Benchmark for C20H14O10Zn (P-1)

Volume
- calculated, r²SCAN+rVV10: 9.17 Å³/atom
- measured: 9.52 Å³/atom (293 K, diffraction)